First-principles data

BePbSeS (space group Pmm2) | DFT (PBEsol) | V/N 24 A^3/atom
NbTaW2 (space group #10), +1.5% uniaxial strain along [010] | DFT (PBE) | V/N 17 A^3/atom
ClCsGeI2 (space group #47) | DFT (PBEsol) | V/N 36 A^3/atom
Al3B8Mg (space group #47), +3.6% biaxial strain in the (001) plane | r2SCAN meta-GGA | V/N 9 A^3/atom
stannite Cu2MnSnSe4 (space group I-42m) | DFT (PBEsol) | V/N 23 A^3/atom
GeO8Si3 (space group #10), +1% biaxial strain in the (001) plane | DFT (PBEsol) | V/N 8 A^3/atom
NbO2 (space group Pa-3) | r2SCAN meta-GGA | V/N 11 A^3/atom [expt.: NbO2 (I41/a): volume 11.59 Å³/atom (diffraction)]
La2O6RuTi (space group #225), at 10 GPa | PET-OMat-S (machine-learned potential) | V/N 12 A^3/atom
AlGaO3 (space group #155), +1.5% biaxial strain in the (0001) plane | DFT (PBEsol) | V/N 9 A^3/atom
S4SbV (space group #194), spins ferromagnetic | PBE+D3(BJ) | V/N 19 A^3/atom
BAlAsSb (space group R3m), at 4 GPa | DFT (PBE) | V/N 19 A^3/atom
Al2CrN3 (space group #59) | DFT (PBEsol) (remark: not the ground state) | V/N 8 A^3/atom
rock-salt ZnO (space group Fm-3m) | DFT (PBE) | V/N 10 A^3/atom [expt.: ZnO (P63mc): volume 11.90 Å³/atom (293 K, diffraction)]
scheelite O4SrW, -4.5% biaxial strain in the (001) plane | SCAN | V/N 14 A^3/atom
AsNa3 (space group #225), -1% uniaxial strain along [110] | optB88-vdW | V/N 22 A^3/atom [expt.: unstrained AsNa3 (P63/mmc): volume 25.17 Å³/atom (diffraction)]
Cr4CuS8V (space group #216) | DFT (PBE) (remark: not the ground state) | V/N 18 A^3/atom
Cd2STe (space group #123) | PET-OMat-S (machine-learned potential) | V/N 25 A^3/atom
Ni3Te2 (space group #11) | DFT (PBEsol) | V/N 17 A^3/atom [expt.: volume 17.41 Å³/atom (diffraction)]
AuLi2P (space group #63) | PBE+D3 | V/N 16 A^3/atom
B20 FeSi | MACE-MPA-0 (machine-learned potential) | V/N 11 A^3/atom
IrPt3Si4 (space group #6), +2.4% biaxial strain in the (010) plane | r2SCAN meta-GGA | V/N 15 A^3/atom
PbSeSnTe (space group #160), at 1 GPa | DFT-LDA | V/N 28 A^3/atom
Ge3O8Zr (space group #12) | MACE-MPA-0 (machine-learned potential) | V/N 11 A^3/atom
PVZr (space group #62), -1% biaxial strain in the (100) plane | DFT (PBEsol) | V/N 15 A^3/atom [expt.: unstrained PVZr (Pnma): volume 15.39 Å³/atom (diffraction)]